First-principles data

| Crystal | Symmetry | Case | measured | Method | Remark | Result |
|---|---|---|---|---|---|---|
| intermetallic Y2ZnAl3 | P6_3/mmc, no. 194 | - | - | DFT-PBEsol | - | lowest optical phonon at the zone centre (negative if imaginary) 99.94 cm⁻¹; resistivity from phonons at 300 K (in the basal plane) 47.35 μΩ cm; resistivity from phonons at 300 K (along c) 23.15 μΩ cm; electron-phonon coupling constant λ 0.463; electrons' mean free path at 300 K 4.279 nm |
| Ge | Cmmm, no. 65 | - | - | DFT (LDA) | - | density of states within about 0.4 eV of the Fermi level 0.388 states/eV per atom; highest zone-centre vibration of the computed cell 164.4 cm⁻¹ |
| r-BN | - | at 1.5 GPa | BN (hexagonal (layered), P63/mmc): smallest direct gap 6.42 eV (film, 300 K, photocurrent excitation spectroscopy) | r2SCAN+rVV10 | - | theoretical smallest direct gap 5.397 eV |
| yttrium gallium aluminum nitride (YGa4AlN6) | P3m1, no. 156 | - | - | MACE-MPA-0 (machine-learned potential) | - | formation energy -0.7 eV/atom |
| Mo4S5Se3 | Pm | - | - | r2SCAN+rVV10 | without LO-TO splitting | highest zone-center phonon frequency 459 cm-1 |
| Sr2Ag2AsPO8 | Amm2, no. 38 | +2% uniaxial strain along [010] | - | PET-MAD-S 1.6 (machine-learned potential) | - | energy relative to the unstrained cell 1.757 meV/atom; uniaxial stress, positive in tension 1.962 GPa |
| In3AlAs2Sb2 | Cmm2, no. 35 | -0.5% uniaxial strain along [010] | - | CAM-B3LYP | - | theoretical band gap 2.8 eV |
| YFI2 | P6_3/mmc, no. 194 | +1.5% biaxial strain in the (11-20) plane | - | MS-B86bl | - | theoretical band gap 3.0 eV |
| CsRbTl2Hg2S4 | P2, no. 3 | +0.5% biaxial strain in the (001) plane | - | DFT-PBEsol | without LO-TO splitting | highest zone-center phonon frequency 352 cm-1 |
| intermetallic SrHfPt2 | Cmmm, no. 65 | - | - | DFT-r2SCAN | - | volume 21 Å³/atom |
| barium copper oxide (Ba2CuO3) | Immm, no. 71 | +0.5% uniaxial strain along [001] | - | PET-MAD-S 1.6 (machine-learned potential) | - | volume 17 Å³/atom |
| SnMoS4 | Cm | +3% biaxial strain in the (100) plane | - | DFT-HSE06 | - | density of states within about 0.2 eV of the Fermi level 0.246 states/eV per atom |
| CaCd3ZnTe5 | R3m | - | - | PET-OMat-S (machine-learned potential) | without LO-TO splitting | highest zone-center phonon frequency 217 cm-1 |
| titanium tantalum germanide (TiTaGe) | P4/nmm, no. 129 | - | - | DFT-r2SCAN | - | volume 17 Å³/atom |
| intermetallic PdNiCuAl | I-4m2, no. 119 | - | - | DFT-r2SCAN | - | density 8.503 g/cm³; mean distance to the nearest neighbour 2.556 Å; lattice constant a 3.861 Å; lattice constant c 6.700 Å; mean distance from the Al site to its 12 nearest neighbours 2.614 Å |
| TiCo2Al2 | I4/mmm | - | - | MACE-MPA-0 (machine-learned potential) | doubtful: it relaxed to a cell whose proportions differ from the given one's by over 8% | lowest optical phonon at the zone centre (negative if imaginary) 166.6 cm⁻¹ |